First-principles data

formula & space group & case & method & remark & result & measured \\
\hline
Al$_3$InS$_4$ & P6$_3$mc & - & MS1 & - & calculated smallest direct gap 2.865 eV & - \\
NiTa$_4$ & I4/m & - & PBEsol & without LO-TO splitting & top optical phonon 186 cm-1 & - \\
alpha-NiMoO4 & C2/m & +0.8% biaxial strain in the (001) plane & r2SCAN+rVV10 & - & hole mass (harmonic mean over directions) 1.536 m_e; largest spin moment on one atom 1.659 μB; energy relative to the unstrained cell 1.040 meV/atom; mean in-plane stress, positive in tension 1.706 GPa & unstrained NiMoO4 (C2/m): ordered moment = 1.62 μB (for Ni, 1.5 K, neutron powder diffraction) \\
rock salt germanium selenide & - & - & r2SCAN & - & volume 22.1 Å³/atom & GeSe (Pnma): volume = 22.57 Å³/atom (diffraction) \\
tetragonal calcium titanate & I4/mcm & - & mBJ & - & calculated band gap 3.33 eV & CaTiO3 (Pnma): band gap = 3.5 eV (powder) \\
Pb$_4$GeSi$_7$ & P3m1 & - & LAK & - & density of states within about 0.4 eV of the Fermi level 0.313 states/eV per atom & - \\
BaMgAgGa2 & F222 & - & PET-OMat-S (machine-learned potential) & without LO-TO splitting & top optical phonon 220 cm-1 & - \\
BaVCoP2 & I-4m2 & - & PBEsol & - & volume 18.3 Å³/atom & - \\
InAlSi$_2$Te$_6$ & P312 & - & LDA & - & mean electron mass 0.21 m_e & - \\
Sn$_2$InAu$_9$ & P-6m2 & (0001) plane strained biaxially by -1.5% & r2SCAN & doubtful & energy relative to the unstrained cell 2.215 meV/atom & - \\
carbon tetraiodide & I-42m & - & LDA & doubtful: it relaxed to a cell whose proportions differ from the given one's by over 8% & calculated band gap 0.42 eV & - \\
Fe3CoN4 & P-43m & +1% biaxial strain in the (001) plane & OFR2 & - & density of states within about 0.2 eV of the Fermi level 0.481 states/eV per atom; energy relative to the unstrained cell 1.610 meV/atom; mean in-plane stress, positive in tension 2.894 GPa & - \\
Hf4Pt4TlInSb2 & I-4 & - & r2SCAN+rVV10 & doubtful & mean electron mass 0.74 m_e & - \\
Al$_3$NiRhPt & P4mm & - & HISS+SOC & - & volume 12.9 Å³/atom & - \\
Li2CdGeS3Te & Cm & - & HSE06 & - & volume 23.3 Å³/atom & - \\
TaW4MoAs6 & P3m1 & +0.8% uniaxial strain along [0001] & r2SCAN & - & volume 17.7 Å³/atom & - \\
PdSc$_2$Sb$_3$ & P-4m2 & (001) plane strained biaxially by -0.75% & r2SCAN & - & lattice constant a 3.895 Å; lattice constant c 8.940 Å; density 6.876 g/cm³; mean distance to the nearest neighbour 2.909 Å; shortest distance from Sb to its first shell of neighbours 2.754 Å; longest distance from Sb to its first shell of neighbours 3.408 Å & - \\
Cd8S6TeSe & Pm & - & r2SCAN & - & mean electron mass 0.14 m_e & - \\
BiMgRbCl$_6$ & P312 & under an applied pressure of 4.5 GPa & AK13 & - & median energy of the optical transitions 11.30 eV & - \\
A15 IrV$_3$ & - & +3% shear, axes [110] and [001] & LDA & doubtful & density of states within about 0.2 eV of the Fermi level 0.718 states/eV per atom & - \\
PbNa$_2$Ge$_2$Te$_4$ & C2/m & - & SevenNet-0 (machine-learned potential) & - & shear modulus (Hill average) 5.53 GPa; Young's modulus (Hill average) 15.42 GPa; Poisson's ratio (Hill average) 0.394; longitudinal speed of sound in a polycrystal 2.385 km/s; transverse speed of sound in a polycrystal 0.999 km/s; elastic Debye temperature 108.0 K & - \\
Ti12Cu3Ni & I4/mmm & +2% uniaxial strain along [110], other dimensions held & PBEsol & - & density of states within about 0.4 eV of the Fermi level 1.079 states/eV per atom; energy relative to the unstrained cell 3.480 meV/atom; uniaxial stress, positive in tension 3.542 GPa & - \\
Sn$_2$WS$_6$ & C2/m & uniaxially strained by +1% along [010] & LDA & - & density of states within about 0.2 eV of the Fermi level 0.502 states/eV per atom & - \\
Mg$_4$SSe$_2$Te & R3m & - & r2SCAN & - & mean electron mass 0.23 m_e & - \\